barium iron tantalate (P4/mmm), -0.8% biaxial strain in the (001) plane; DFT-LDA (remark: not the ground state); DOS near E$_F$ (about ±0.2 eV): 0.241 states/eV per atom; spin polarization near the Fermi level: -50.75 %; largest local magnetic moment (spin contribution): 3.228 μ_B
β-CuCNS (R3m), -3% biaxial strain in the (10-10) plane, other dimensions held; GLLB-SC; computed minimum direct band gap: 3.932 eV [experiment: CuCNS (rhombohedral beta-CuCNS, R3m): smallest direct gap = 3.84 eV (film, UV-vis absorption)]
RhIn$_3$ (P4$_2$/mnm), at 2 GPa; TASK; DOS near E$_F$ (about ±0.4 eV): 0.264 states/eV per atom
tellurium (P3$_1$21), +2.4% uniaxial strain along [0001], other dimensions held; GGA-PBEsol (remark: doubtful: it relaxed to a cell whose proportions differ from the given one's by over 8%); computed energy gap: 0.0 eV [experiment: unstrained Te (P3121): band gap = 0.33 eV (0 K, direct)]
Ta$_3$Rh$_5$ (Cmmm), -2.4% biaxial strain in the (010) plane; r²SCAN; DOS near E$_F$ (about ±0.2 eV): 0.691 states/eV per atom; average of the two in-plane principal stresses (tension taken as positive): -10.22 GPa
Ba$_5$Hf$_4$O$_{13}$ (I4/mmm), -1% uniaxial strain along [001]; HSE; computed energy gap: 5.1 eV
UPtGa$_5$ (P4/mmm); WC (remark: doubtful); net magnetic moment μ: 0.1 μB per atom
C$_{13}$H$_{10}$N$_4$S$_5$ (C2), at 2 GPa; HSE06+D3(BJ); computed minimum direct band gap: 0.979 eV
C16H22Br6F2N2Pb (P-1); HSE06+D3; calculated density: 2.558 g/cc; mean nearest-neighbour distance: 1.332 Å; unit cell dimension a: 7.348 Å; b: 8.190 Å; lattice parameter c: 11.15 Å; mean Pb-site bond distance (CN = 6): 2.705 Å
Rb2CaBr4 (I4/mmm); GW (G0W0@r2SCAN); computed energy gap: 6.6 eV
In$_5$GaSb$_6$ (C222), +3% biaxial strain in the (010) plane, other dimensions held; r²SCAN; total energy per atom referenced to zero strain: 17.06 meV per atom; average of the two in-plane principal stresses (tension taken as positive): 2.566 GPa
InGeP (P3m1), -1.5% biaxial strain in the (0001) plane; HSE; V/N: 24 Å³/atom
InAlO$_3$ (R3c), -1.5% biaxial strain in the (0001) plane, other dimensions held; GGA-PBEsol; harmonic average of the effective mass of holes over crystal directions: 2.413 m₀; total energy per atom referenced to zero strain: 7.900 meV per atom; average of the two in-plane principal stresses (tension taken as positive): -8.533 GPa
VMnPt4Al2 (P4mm), +1.5% shear strain between [100] and [001]; HSE; computed energy gap: 0.0 eV
Nb$_2$Ru$_3$Sn$_2$ (R3m); GGA-PBEsol; softest optical mode frequency at q = 0 (negative if unstable): 115.1 cm^-1
Ir2NiCuAl6 (Amm2); HSE; computed energy gap: 0.0 eV